Crystal	Space group	System	Functional	Remark	Result	expt.
YCrO3	R-3c, no. 167	-1.5% biaxial strain parallel to (0001), zero out-of-plane strain	DFT-LDA	-	net magnetic moment μ 0.00 μB per atom	-
2H-MoSe2	P63/mmc	at 1 GPa	B3PW91	-	calculated minimum direct band gap 2.443 eV	MoSe2 (P63/mmc) at ambient pressure: smallest direct gap = 1.42 eV (bulk)
HfNb3O8	Immm, no. 71	-	MACE-MPA-0 (machine-learned potential)	-	modulus of rigidity (Hill average) 75.27 GPa; Hill Young's modulus EH 203.1 GPa	-
FeCoPdNi	Pmmm, no. 47	-	LDA (VWN)	doubtful	⟨vF⟩ 3.449 10⁵ m/s	-
MgO	-	-	DFT (PBEsol)	-	calculated band-gap energy 4.61 eV	band gap = 7.6 eV
Na2NiInF7	Imma, no. 74	-	r2SCAN meta-GGA	-	highest spin magnetic moment among all atomic sites 1.750 Bohr magnetons	-
Ti3C2	R3m, no. 160	+1% (0001) biaxial strain	GFN1-xTB (tight binding)	-	energy difference ΔE with respect to the unstrained lattice 3.036 meV/atom; ⟨σ∥⟩ (tension positive) 3.509 GPa	-
Pb3ZnS2Se2	P3m1, no. 156	-	DFT-LDA	-	conduction-band effective mass 0.47 m_0	-
ordered Cd0.75Hg0.25Se	P3m1, no. 156	-	PBEsol+D3	-	calculated band-gap energy 0.00 eV	-
VCoNiSi6	I4mm, no. 107	-	MACE-MPA-0 (machine-learned potential)	-	volume 13.9 Å³/atom	-
ZrTa6C7	R-3m, no. 166	-1% uniaxial strain parallel to [0001]	DFT (PBEsol)	-	lattice parameter a 3.168 angstrom; unit-cell edge length c 53.67 angstrom; D_calc 13.47 g/cm^3; average nearest-neighbor distance 2.223 angstrom; distance from carbon to the closest atom in its first coordination shell 2.213 angstrom; maximum first-shell bond length around carbon 2.296 angstrom	-
CuAu-I ordered GaInAs2	P-4m2	-1% biaxial strain in the (001) plane	DFT (PBEsol)	-	lowest ω_opt(Γ) (< 0 if imaginary) 56.85 cm-1	-
ordered Ba0.5Sr0.5ZrO3	Pmm2, no. 25	-	revTPSS	-	conduction-band effective mass 0.51 m_0	-
Zn4TeSSe2	Pm	-	HSE06@PBE	-	calculated minimum direct band gap 1.629 eV	-
Zr2MnNi3	P6_3/mmc, no. 194	-	DFT (PBE)	-	lattice parameter a 4.974 angstrom; unit-cell edge length c 8.043 angstrom	-
L12 Ni3Ge	-	-	r2SCAN meta-GGA	doubtful: it includes the strain energy of another functional's geometry	formation energy -0.24 eV/atom	formation enthalpy = -117 kJ/mol
ordered Si0.5Ge0.5	R-3m, no. 166	+1% (0001) biaxial strain	DFT (PBE)	-	volume 22.5 Å³/atom	-
ordered SnHf0.5Zr0.5O3	P4/mmm, no. 123	-	vdW-DF-cx	doubtful	hole conductivity effective mass (directional harmonic mean) 0.383 m_0	-
Ge2Si3C3Sn2	R3m	-1% biaxial strain in the (0001) plane	DFT (PBEsol)	doubtful: the k-mesh, or the interpolation on it, may be too coarse	electronic DOS in a window of about ±0.2 eV centered on the Fermi energy 0.092 states/eV per atom	-
MgSn5O6	P4mm, no. 99	-	PBE+D3	-	calculated band-gap energy 0.46 eV	-
rock salt ZnTe	Fm-3m, no. 225	-	WC	-	volume 23.4 Å³/atom	ZnTe (F-43m): volume = 28.22 Å³/atom (diffraction)
InAlPAs	Pmm2	-	DFT (PBE)	-	volume 24.8 Å³/atom	-
LaNdO3	P3m1, no. 156	-1.6% (0001) biaxial strain	DFT-LDA	-	net magnetic moment μ 0.60 μB per atom	-
ZrS2	P21/c	-	HSE06@PBE	-	calculated minimum direct band gap 1.991 eV	-
Zn6SeSTe4	P3, no. 143	-	HSE06@PBE	-	calculated minimum direct band gap 1.595 eV	-
rutile (TiO2)	-	-	r2SCAN meta-GGA	-	bulk modulus B 235 GPa	bulk modulus = 211.5 GPa (rutile, adiabatic)
MgAg2In	Fm-3m, no. 225	-3% uniaxial strain parallel to [111]	DFT (PBE)	-	lattice parameter a 6.730 angstrom; D_calc 7.740 g/cm^3; average nearest-neighbor distance 2.838 angstrom; distance from silver to the closest atom in its first coordination shell 2.832 angstrom; maximum first-shell bond length around silver 2.941 angstrom; average lateral strain 0.595 %	-
ordered Ga0.875Al0.125N	Cm, no. 8	-	HSE06@PBE	-	calculated minimum direct band gap 3.218 eV	-
MoN	P6_3/mmc, no. 194	+1% (0001) biaxial strain	LDA (VWN)	-	electronic DOS in a window of about ±0.2 eV centered on the Fermi energy 0.410 states/eV per atom	-
ordered Ge1.5Si1.5N4	Pm, no. 6	-2.4% (100) biaxial strain	HSE06@PBE	-	calculated band-gap energy 4.65 eV	-
PdNiGeSi	Pmn21	+1% biaxial strain in the (100) plane	DFT (PBE)	-	lattice parameter a 3.285 angstrom; cell length b 5.784 angstrom; unit-cell edge length c 6.107 angstrom; D_calc 7.610 g/cm^3; average nearest-neighbor distance 2.412 angstrom; distance from palladium to the closest atom in its first coordination shell 2.469 angstrom	-
Sc4YN5	C2/m, no. 12	-	DFT (PBEsol)	-	average Y-site bond length (6 nearest neighbors) 2.341 angstrom	-